r²SCAN run on Tl4MnSnF12 (R-3m, no. 166), at a pressure of 4 GPa finished: largest on-site spin moment = 2.743 μB
HSE run on Sr4Pd3Au5Sn2Ge6 (Fmm2, no. 42) finished: computed bandgap = 0.00 eV
MACE-MPA-0 (machine-learned potential) run on BaSrZr2O6 (R3m, no. 160) finished: mean atomic volume = 15.1 Å³ per atom
PET-MAD-S 1.6 (machine-learned potential) run on GaAl3N2As2 (Cm, no. 8), -1.5% (010) biaxial strain finished: E_strained − E_unstrained = 4.714 meV per atom, half-trace of the in-plane stress tensor (compression negative) = -3.200 GPa
r²SCAN run on Sc2IrNi2Pt (P1) finished: DOS near E_F (about ±0.4 eV) = 0.827 states/eV per atom, energy relative to the C2/m ordering = 21.05 meV per atom
SevenNet-0 (machine-learned potential) run on MgLa2SiS6 (R-3, no. 148) finished: C44 = 7.90 GPa, polycrystalline Poisson's ratio ν (Hill average) = 0.406, longitudinal sound speed in the polycrystalline material = 4.346 km/s, polycrystalline shear wave velocity = 1.727 km/s, Θ_D (elastic) = 210.3 K
HSE06+D3(BJ) run on Cu2ZrTe3 (P2_1/m, no. 11) finished: ΔE_f = -0.58 eV per atom
HSEsol run on LaPt2Ga2 (P4/nmm) (remark: doubtful: the cell is unstable against strain in DFT) finished: compression modulus = 138 GPa
r²SCAN run on Ir5GaAl4 (P4/mmm, no. 123) finished: crystallographic density D_x = 14.02 g/cm3, mean nearest-neighbour distance = 2.596 Å, unit cell dimension a = 3.003 Å, c-axis length = 14.96 Å, mean distance d_avg of the 8 nearest atoms from the Ir site = 2.598 Å
GGA-PBEsol run on RuAl2 (I4/mmm, no. 139), +0.75% (100) biaxial strain finished: mean atomic volume = 13.8 Å³ per atom
HSE run on Mg3Cd3Se4Te2 (P3m1, no. 156) finished: computed bandgap = 1.42 eV
HSE run on Cs2InCl5 (P4/mmm, no. 123), -0.5% uniaxial strain parallel to [100] finished: computed bandgap = 4.38 eV
GW (G0W0@r2SCAN) run on enargite-type copper selenophosphate (remark: doubtful: the result may owe much to the strain of another method's geometry) finished: computed direct gap E_g,dir = 0.651 eV; vs experiment: optical gap = 1.4 eV (at room temperature, by diffuse reflectance, on a powder)
GGA-PBEsol run on VZrCN (R3m, no. 160), +0.5% uniaxial strain parallel to [0001] finished: DOS near E_F (about ±0.2 eV) = 0.433 states/eV per atom, average band velocity magnitude at E_F = 4.117 10⁵ m/s, E_strained − E_unstrained = 0.330 meV per atom, uniaxial stress (+ tensile, − compressive) = 2.043 GPa
LDA (VWN) run on 2H-YCuO2 finished: electron effective mass m* = 0.72 m₀
HSEsol+SOC run on titanium(IV) nitride (Pnma, no. 62) finished: computed direct gap E_g,dir = 0.935 eV
HSE run on YLuAl2O6 (P-3m1, no. 164) finished: computed direct gap E_g,dir = 5.696 eV, median photon energy hν for optical transitions = 12.28 eV
r²SCAN run on VMnCo6 (P-6m2) finished: lowest optical phonon frequency at Γ (imaginary shown as negative) = 163.8 cm^-1
HSE06+D3 run on Al2TeS4 (C2/m, no. 12) finished: mean atomic volume = 24.3 Å³ per atom
HSE run on AgSn2Te3 (Immm, no. 71) finished: DOS near E_F (about ±0.2 eV) = 0.318 states/eV per atom
MS0 run on Hf4Zr2FeAs2 (Amm2, no. 38) finished: DOS near E_F (about ±0.2 eV) = 0.836 states/eV per atom
r2SCAN+D3(BJ) run on CdI2-type germanium disulfide finished: ΔE_f = -0.35 eV per atom; vs experiment: GeS2 (phase not stated): formation enthalpy = -125.4 kJ/mol (298 K)
r²SCAN run on TaTi3C2Al2 (Pmm2, no. 25) finished: mean atomic volume = 14.8 Å³ per atom
PET-OMat-S (machine-learned potential) run on Ca2LaPt2PdPb3 (Amm2, no. 38) finished: ΔE_f = -0.75 eV per atom
SCAN run on Mg2CuAlS4 (I-42m) finished: electron effective mass m* = 0.25 m₀
SevenNet-l3i5 (machine-learned potential) run on RuCo4Ni (Amm2, no. 38) finished: ΔE_f = 0.04 eV per atom
rVV10 run on MnNb2Se6 (C2/m, no. 12) (remark: not the ground state) finished: ΔE_f = -0.63 eV per atom
PBEsol+D3(BJ) run on InGeS3 (P-31m) finished: ΔE_f = -0.59 eV per atom
SevenNet-l3i5 (machine-learned potential) run on Co7SnAl4 (P-3m1) (remark: without LO-TO splitting) finished: highest-frequency Γ mode without LO–TO splitting = 336 cm^-1
r²SCAN run on Pb2H4O2SSe (Pc, no. 7) finished: electron effective mass m* = 0.66 m₀
GGA-PBEsol run on Cu2GeTe3 (Cm), Cm order finished: ΔE_f = 0.01 eV per atom; vs experiment: Cu2GeTe3 (phase not stated): formation enthalpy = -0.159 eV/atom (298 K, EMF)
HSE run on YbBr2 (Pnnm) finished: compression modulus = 20 GPa